First-principles data

| Crystal | Space group | System | Method | Average volume per atom [Å3/atom] | measured |
|---|---|---|---|---|---|
| trigonal Ge2InSbTe5 | P3m1 | +1.6% [1-100] uniaxial strain | rVV10 | 31.7 | - |
| trigonal AgCuSnBi | P3m1 | - | rSCAN | 22.5 | - |
| rock salt InN | Fm-3m | - | MS2 | 12.5 | InN (P63mc): volume 15.39 Å³/atom (diffraction) |
| monoclinic Sn2Ge3Se2Te3 | Cm | +1.5% (001) biaxial strain | DFT (PBEsol) | 27.3 | - |
| Sc2In2GaN5 | R3m | +1.5% biaxial strain in the (0001) plane | PET-OMat-S+D3(BJ) (machine-learned potential) | 11.7 | - |
| rhombohedral MgZnNI | R3m | - | DFT (PBE) | 17.5 | - |
| Y3In2GaN6 | P4mm | - | r2SCAN meta-GGA | 13.3 | - |
| tetragonal Hf2Pd | I4/mmm | - | r2SCAN meta-GGA | 19.3 | volume 19.48 Å³/atom (diffraction) |
| hexagonal TiO2 | P6222 | +1% (10-10) biaxial strain | GFN1-xTB (tight binding) | 17.2 | unstrained TiO2 (P42/mnm): volume 10.39 Å³/atom (diffraction) |
| orthorhombic SnTe5 | Cmcm | - | PBE+D3(BJ) | 31.9 | - |
| trigonal NbAlN2 | P3m1 | - | DFT (PBE) | 12.1 | - |
| hexagonal ScPbPCl2 | P-6m2 | - | rVV10 | 34.2 | - |
| GaS | R3m | +1.2% uniaxial strain along [0001] | PBEsol+D3(BJ) | 20.7 | unstrained GaS (P63/mmc): volume 21.57 Å³/atom (diffraction) |
| orthorhombic Ta2O5 | Pmmn | - | SevenNet-0 (machine-learned potential) | 14.2 | Ta2O5 (Pmmm): volume 12.73 Å³/atom (diffraction) |
| trigonal CdHgZn2Se4 | P3m1 | P3m1-type order, 20% pairs of dissimilar atoms | DFT (PBEsol) | 25.4 | - |
| rhombohedral WIr3O8 | R-3 | +2.4% (0001) biaxial strain | DFT (PBEsol) | 9.9 | - |
| tetragonal Y3Si6N11 | P4bm | at p = 4.5 GPa | PET-OMAD-S (machine-learned potential) | 11.5 | - |
| L12 MnNi3 | Pm-3m | - | TPSS | 11.0 | volume 11.60 Å³/atom (diffraction) |
| orthorhombic NbReS2Te2 | Pmn21 | +1.2% (001) biaxial strain | rev-vdW-DF2 | 22.4 | - |
| FeCo2Si | Fm-3m | +1% biaxial strain in the (001) plane | DFT (PBEsol) | 10.8 | - |
| tetragonal ordered CoGa0.5Al0.5 | P4/mmm | - | PET-MAD-S 1.6 (machine-learned potential) | 11.4 | - |
| cubic ZrO2 | Fm-3m | at p = 12 GPa | DFT (PBE) | 10.6 | ZrO2 (Fm-3m) at ambient pressure: volume 10.99 Å³/atom (diffraction) |
| trigonal TaSnS3Te | P3m1 | - | optB88-vdW | 23.6 | - |
| SnSiO4 | Cmmm | -0.5% uniaxial strain along [100] | rigid-ion Morse (force field) | 10.1 | - |